compound	symmetry	method	volume [Å3/atom]	observed
BaTi2O5	Pmmn	PET-MAD-S 1.6 (machine-learned potential)	15.0	BaTi2O5 (C2): volume 12.70 Å³/atom (293 K, diffraction)